Computed values

In2Na4SbAs (No. 123) was studied in revPBE, where its V/N equals 27.0 A^3/atom.

Within DFT (PBE), Fe3Nb (No. 225) (lattice parameters set to NbW3 values) is found to have a magnetic moment per atom of 1.55 μB per atom.

Within HSE06 hybrid DFT, a two-dimensional crystal of BiCl3 is found to have a conduction band minimum below the vacuum level of 4.18 eV.

Measurements on GeTe (R3m) find an optical gap of 0.5 eV. cubic GeTe (No. 225) was studied in GW (G0W0 from LDA), where its calculated energy gap equals 0.31 eV.

A sheet of ZrSnSe4 (-1% uniaxial strain along a shortest lattice vector) was studied in DFT (PBEsol), where its vacuum work function equals 5.80 eV.

Within DFT (PBEsol), TiZr2HfO8 (No. 25) is found to have a calculated energy gap of 1.75 eV.

TaNbO4 (Cmmm) was studied in SevenNet-0 (machine-learned potential), where its E_f equals -2.56 eV atom⁻¹.

Within PBE+D3(BJ), PtTaSe4 (No. 15) (+1.5% uniaxial strain parallel to [010]) is found to have an a-axis length of 11.54 angstrom, a lattice parameter b of 7.134 angstrom, a c of 6.243 angstrom, a crystal density of 8.943 g/cc, a mean distance to the closest neighbouring atom of 2.510 angstrom and a min. Se–1NN distance of 2.495 angstrom.

Within r2SCAN meta-GGA, NbZrHfVO8 (No. 82) (under 3 GPa) is found to have a calculated energy gap of 0.83 eV.

Within DFT (PBEsol), GaSbSeTe2 (No. 44) (+1% uniaxial strain parallel to [001]) is found to have a V/N of 26.6 A^3/atom.

Within LAK, In3GaPAs3 (Pmm2) (+0.75% uniaxial strain along [100]) is found to have an elastic strain energy of 0.396 meV per atom and an applied uniaxial stress (σ > 0 for tension) of 0.673 GPa.

Within PBE+D3(BJ), W2TaReS8 (P-6m2) (+2% uniaxial strain along [11-20]) is found to have a calculated energy gap of 0.00 eV.

Within DFT (PBE), ordered Sc0.5In0.5N (No. 12) (ε_biax = +1.6% in the (001) plane) is found to have an a-axis length of 10.99 angstrom, a lattice parameter b of 3.323 angstrom, a c of 5.583 angstrom, a crystal density of 6.211 g/cc, a mean distance to the closest neighbouring atom of 2.280 angstrom and a min. Sc–1NN distance of 2.271 angstrom.

When NbN (hexagonal epsilon-NbN, P63/mmc) is measured, the Poisson's ratio is 0.272 (ceramic, 300 K, ultrasonic interferometry) and the longitudinal speed of sound is 8.77 km/s (ceramic, 300 K, ultrasonic interferometry). delta′-NbN (P63/mmc) (started as NiAs type) was studied in DFT (PBEsol), where its single-crystal elastic constant C13 equals 165.0 GPa, its single-crystal elastic constant C33 equals 809.1 GPa, its single-crystal elastic constant C44 equals 278.8 GPa, its ΔE (vs. P63/mmc phase) equals 137.9 meV per atom, its Poisson's ratio (Hill) equals 0.254 and its polycrystalline longitudinal elastic wave velocity vl equals 8.411 km/s.

In the lab, SnMnCu2S4 (I-42m) shows a saturation moment per atom of 0.5875 μB (in a saturating field, 1.4 K, vibrating-sample magnetometry). Within DFT (PBE), stannite SnMnCu2S4 (No. 121) is found to have a magnetic moment per atom of 0.61 μB per atom.

Within r2SCAN meta-GGA, Si2CGe (No. 115) (+2% uniaxial strain parallel to [110]) is found to have an elastic strain energy of 3.632 meV per atom and an applied uniaxial stress (σ > 0 for tension) of 4.029 GPa.

Within HSEsol, LuInSi2O7 (C2) is found to have a calculated energy gap of 5.04 eV.

Within DFT (PBEsol), ordered Ga0.2Al0.8Sb (No. 8) is found to have a directional harmonic mean hole mass ⟨1/mh*⟩⁻¹ of 0.146 mₑ.

NbTaSe5 (No. 10) was studied in SevenNet-l3i5 (machine-learned potential), where its softest optical mode frequency at q = 0 (negative if unstable) equals -33.47 cm⁻¹.

Within MEAM (force field), CoFe7 (No. 10) (remark: without LO-TO splitting) is found to have a highest-frequency Γ mode without LO–TO splitting of 296 cm⁻¹.

CaF2-type CoSi2 was studied in DFT (PBEsol), where its density of states within about 0.2 eV of the Fermi energy equals 0.350 states/eV per atom and its mean Fermi velocity ⟨vF⟩ equals 7.383 10⁵ m/s.

AlGa2Sb3 (No. 44) was studied in DFT (PBE) (remark: doubtful: the gap is so narrow that the bands may be inverted), where its directional harmonic mean hole mass ⟨1/mh*⟩⁻¹ equals 0.040 mₑ.

Within PBE0@PBE, Al2PAs (R3m) (at 3 GPa) is found to have a calculated minimum direct band gap of 3.607 eV.

Within DFT (PBEsol), AlSc2YN4 (No. 8) (ε_biax = +2% in the (001) plane, all other strains zero) is found to have an elastic strain energy of 12.93 meV per atom and a mean in-plane stress σ∥ (positive = tensile) of 8.863 GPa.

VTaN (No. 129) was studied in DFT (PBEsol) (remark: without LO-TO splitting), where its highest-frequency Γ mode without LO–TO splitting equals 566 cm⁻¹.

Within DFT-LDA, Sn5GeSi4 (Imm2) is found to have a longest center-to-vertex distance in the Sn coordination polyhedron of 2.783 angstrom.

Ge2SiN4 (Pm) was studied in DFT-LDA (remark: doubtful: it includes the strain energy of another functional's geometry), where its E_f equals -0.76 eV atom⁻¹.

Experiment gives AlLaO3 (phase not stated) a static permittivity of 25. Within DFT (PBE), AlLaO3 (No. 140) is found to have a static dielectric constant of 29.7.

Within r2SCAN meta-GGA, MgAu2 (No. 139) is found to have a density of states within about 0.2 eV of the Fermi energy of 0.297 states/eV per atom and a mean Fermi velocity ⟨vF⟩ of 11.53 10⁵ m/s.

As measured, unstrained RuSrO3 (perovskite, Pnma) has an ordered moment of 1.4 μB (for Ru, neutron diffraction). Within DFT (PBE), RuSrO3 (No. 221) (lattice parameters set to SrHfO3 values) (remark: doubtful) is found to have a max. atomic spin moment ms of 1.634 μB.

VWO5 (Pmn21) (+2.4% biaxial strain in the (001) plane, other dimensions held) was studied in LAK, where its magnetic moment per atom equals 0.14 μB per atom.

AlScP2 (No. 156) was studied in rev-vdW-DF2, where its calculated minimum direct band gap equals 1.780 eV.